First-principles data

Calculations on Ba2SrMgS4 [P2/m] with r²SCAN yield a cell volume per atom of 28 A^3/atom.
As measured, Hf2SSe3 (alloy, P-3m1) has a band gap of 1.35 eV (300 K, optical absorption edge). Calculations on Hf<sub>2</sub>SSe<sub>3</sub> [P3m1, #156] with GW (G₀W₀@PBE) yield a theoretical direct band gap of 2.151 eV.
With r²SCAN, we obtain for Cd<sub>3</sub>Hg<sub>2</sub>Se<sub>5</sub> [Imm2, #44] a theoretical E<sub>gap</sub> of 0.3 eV.
With PET-OMat-S (machine-learned potential), we obtain for Ca<sub>2</sub>AsH [P4/nmm, #129] (fixed Ca<sub>2</sub>SbH cell) an elastic constant C<sub>11</sub> of 28.01 GPa, an elastic constant C<sub>12</sub> of 40.43 GPa, an elastic constant C<sub>13</sub> of 9.02 GPa, an elastic constant C<sub>33</sub> of 64.10 GPa and an elastic constant C<sub>44</sub> of 17.57 GPa.
With HSE06+D3, we obtain for SbNO<sub>2</sub>F<sub>6</sub> [Cmmm, #65] (at 2 gigapascals) a strong-absorption onset (α = 10 μm⁻¹) of 6.834 eV, an optical reflectance for 589 nm light of 3.694 %, an optical constant n at 589 nm of 1.476, a 589 nm extinction coefficient of 0.000, an optical constant n at 193 nm of 1.675 and a 193 nm extinction coefficient of 0.056.
With GGA-PBEsol, we obtain for SnPTe3 [P-1] a formation energy per atom of 0.0 eV/atom.
With GGA-PBEsol, we obtain for AlCrRh<sub>4</sub>Ga<sub>2</sub> [P4/mmm, #123] (at 9 gigapascals) a ΔV/V<sub>0</sub> of -3.738 %.
Calculations on K<sub>4</sub>Cd<sub>4</sub>As<sub>2</sub>BiSb [I4mm, #107] ((110) biaxial strain, ε<sub>∥</sub> = -3.6%, ε<sub>⊥</sub> = 0) with HLE16 yield a theoretical direct band gap of 0.711 eV.
Calculations on BaLa<sub>2</sub>Ir [R-3m, #166] ((0001) biaxial strain, ε = -1%) with GGA-PBEsol yield a cell volume per atom of 38 A^3/atom.
Calculations on Cr<sub>3</sub>Co<sub>7</sub> [C2/m, #12] with HSE (remark: doubtful: a missing or small moment may come from starting with too little spin, or none) yield a density of states within about 0.2 eV of the Fermi energy of 0.518 states/eV per atom.
With r²SCAN, we obtain for Y6As2SbBi3 [C2/m] (-3% uniaxial strain along [100]) a longest As–neighbour distance in the first coordination sphere of 2.991 angstrom and an average lateral strain of 0.548 %.
With HSE, we obtain for Cs<sub>2</sub>InH<sub>5</sub> [P4/mmm, #123] (+1% uniaxial deformation along [110]) a unit-cell parameter a of 6.585 angstrom, a lattice parameter c of 4.127 angstrom, a crystal density of 3.579 g/cm3, a mean nearest-neighbor separation of 2.240 angstrom, a minimum first-shell coordination distance d<sub>min</sub> of In of 1.920 angstrom and a longest In–neighbour distance in the first coordination sphere of 2.063 angstrom.